How well do first-principles methods describe cubic BaSnO3 (Pm-3m)?

Shear modulus
- calculated, r2SCAN meta-GGA: 103 GPa
- calculated, PBE+D3(BJ): 92.05 GPa
- calculated, SCAN: 103 GPa
- calculated, PBE0: 103 GPa
- calculated, DFT-LDA: 104 GPa
- calculated, DFT (PBE): 88.78 GPa
- calculated, MACE-MPA-0+D3(BJ) (machine-learned potential): 87.54 GPa
- calculated, HSE06 hybrid DFT: 102 GPa
- calculated, revPBE: 84.2 GPa
- calculated, CHGNet 0.3.0 (machine-learned potential): 53.75 GPa
- calculated, AM05: 95.12 GPa
- calculated, vdW-DF3-opt2: 96.3 GPa
- calculated, LAK: 101.8 GPa
- calculated, rVV10: 89.6 GPa
- experiment: 99.9 GPa (cubic, ceramic)

Thermal expansion at 300 K
- calculated, DFT (PBEsol): 9.866 10⁻⁶/K
- calculated, r2SCAN meta-GGA: 9 10⁻⁶/K
- calculated, r²SCAN, quasi-harmonic to first order: 9 10⁻⁶/K
- experiment: 9.3 10⁻⁶/K (cubic, ceramic, 300 to 1773 K, about 95% dense, dilatometry)

Density
- calculated, r²SCAN+rVV10: 7.23 g/cm³
- calculated, DFT-LDA: 7.327 g/cm³
- calculated, HSE06 hybrid DFT: 7.21 g/cm³
- calculated, DFT (PBEsol): 7.193 g/cm³
- calculated, HSEsol: 7.39 g/cm³
- calculated, DFT (PBE): 6.904 g/cm³
- calculated, r2SCAN meta-GGA: 7.16 g/cm³
- calculated, r²SCANh: 7.23 g/cm³
- calculated, r²SCAN0: 7.32 g/cm³
- calculated, B3LYP: 6.98 g/cm³
- calculated, PBE0: 7.22 g/cm³
- experiment: 7.24 g/cm³
- experiment: 7.232 g/cm³ (perovskite type, X-ray cell volume)
- experiment: 7.238 g/cm³

Longitudinal speed of sound
- calculated, MACE-MPA-0+D3(BJ) (machine-learned potential): 6.05 km/s
- calculated, HSE06 hybrid DFT: 6.408 km/s
- calculated, r2SCAN meta-GGA: 6.422 km/s
- calculated, revPBE: 5.884 km/s
- calculated, vdW-DF-cx: 6.26 km/s
- calculated, DFT (PBE): 6.041 km/s
- calculated, optB86b-vdW: 6.21 km/s
- calculated, DFT-LDA: 6.422 km/s
- calculated, PBE+D3: 6.14 km/s
- calculated, revPBE+D3: 6.09 km/s
- calculated, rigid-ion Morse (force field): 6.207 km/s
- calculated, DFT (PBEsol): 6.244 km/s
- calculated, rVV10: 6.1 km/s
- calculated, AM05: 6.071 km/s
- experiment: 6.373 km/s (polycrystal, 95% dense, ultrasonic pulse-echo)
- experiment: 6.37 km/s (at 95% of full density, at room temperature, by ultrasonic pulse-echo, on a polycrystal)

Young's modulus
- calculated, SevenNet-0 (machine-learned potential): 203.4 GPa
- calculated, revPBE+D3: 227 GPa
- calculated, r2SCAN meta-GGA: 253 GPa
- calculated, rev-vdW-DF2: 234 GPa
- calculated, revPBE: 206 GPa
- calculated, HSE06 hybrid DFT: 253 GPa
- calculated, MACE-MPA-0 (machine-learned potential): 206.1 GPa
- calculated, DFT-LDA: 257.3 GPa
- calculated, DFT (PBEsol): 239 GPa
- calculated, BEEF-vdW: 218 GPa
- calculated, optB88-vdW: 220.8 GPa
- calculated, vdW-DF3-opt2: 237 GPa
- calculated, DFT (PBE): 217.9 GPa
- calculated, PBE0: 254 GPa
- experiment: 244 GPa (ceramic, 298 K, 95% dense)

Electron mobility at 300 K
- calculated, AMSET (r²SCAN's bands fitted to HSE06's, with spin-orbit coupling): 180 cm²/(V s)
- experiment: 150 cm²/(V s)
- experiment: 180 cm²/(V s) (3e+18 carriers per cm³, 300 K, Hall mobility)

Direct gap
- calculated, GW (G₀W₀@PBE): 2.51 eV
- calculated, GW (G₀W₀@LDA): 2.73 eV
- calculated, TPSS: 1.61 eV
- calculated, mBJ, on the r²SCAN structure: 3.06 eV
- calculated, PW91: 0.96 eV
- calculated, PBE0: 3.77 eV
- calculated, rVV10: 0.79 eV
- calculated, r2SCAN meta-GGA: 2.04 eV
- calculated, DFT-LDA: 1.50 eV
- calculated, HSE06 hybrid DFT: 2.95 eV
- calculated, PBE+SOC: 0.81 eV
- calculated, DD-r²SCANH with spin-orbit coupling, on the r²SCAN structure: 3.94 eV
- calculated, GW (G₀W₀@PBEsol): 1.93 eV
- calculated, HSE06 with spin-orbit coupling, on the r²SCAN structure: 2.89 eV
- experiment: 3.57 eV (smallest direct gap, cubic perovskite, single crystal, 300 K, STEM-EELS)

Bulk modulus
- calculated, r²SCAN+D3: 162 GPa
- calculated, MACE-MPA-0 (machine-learned potential): 132.9 GPa
- calculated, vdW-DF2: 102.7 GPa
- calculated, DFT (PBE): 133.1 GPa
- calculated, PW91: 137.5 GPa
- calculated, BEEF-vdW: 130 GPa
- calculated, B3LYP: 146 GPa
- calculated, DFT (PBEsol): 150.9 GPa
- calculated, HSE06 hybrid DFT: 159.8 GPa
- calculated, r2SCAN meta-GGA: 159 GPa
- calculated, r²SCAN, Reuss's bound at 300 K: 151 GPa
- calculated, PBE0: 161 GPa
- calculated, DFT-LDA: 166 GPa
- calculated, CHGNet 0.3.0 (machine-learned potential): 119.3 GPa
- experiment: 145.8 GPa (polycrystal, 95% dense, ultrasonic pulse-echo)
- experiment: 145.87 GPa (ceramic, 298 K, 95% dense, derived from measured E and G)
- experiment: 176 GPa (cubic perovskite, powder, 300 K, high-pressure synchrotron x-ray diffraction)
- experiment: 146 GPa (cubic, ceramic)

Lattice constant a
- calculated, HSE06 hybrid DFT: 4.121 Å
- calculated, revPBE: 4.204 Å
- calculated, r²SCAN+rVV10: 4.118 Å
- calculated, DFT-LDA: 4.089 Å
- calculated, PBE0: 4.121 Å
- calculated, DFT (PBEsol): 4.125 Å
- calculated, B3LYP: 4.168 Å
- calculated, optB88-vdW: 4.159 Å
- calculated, r²SCANh: 4.118 Å
- calculated, SCAN: 4.128 Å
- calculated, DFT (PBE): 4.181 Å
- calculated, r2SCAN meta-GGA: 4.135 Å
- calculated, RPBE: 4.215 Å
- calculated, optB86b-vdW: 4.143 Å
- experiment: 4.101 Å (cubic perovskite, powder, X-ray diffraction)

Electronic dielectric constant
- calculated, r²SCAN+D3: 4.32
- calculated, r²SCAN with independent particles and HSE06's gap, on the r²SCAN structure: 4.01
- calculated, DFT (PBEsol): 4.96
- calculated, PBE0: 4.07
- calculated, B3LYP: 4.18
- calculated, HSE06 hybrid DFT: 4.1
- calculated, r²SCAN0: 3.85
- calculated, r²SCANh: 4.1
- calculated, DFT (PBE): 5.21
- calculated, r2SCAN meta-GGA: 4.35
- calculated, r²SCAN, on the r²SCAN+rVV10 structure: 4.31
- calculated, DFT-LDA: 4.78
- calculated, r²SCAN with independent particles and G0W0's gap: 3.87
- calculated, r²SCAN shifted to the HSE06 gap: 4.01
- experiment: 3.3 (cubic perovskite, single crystal)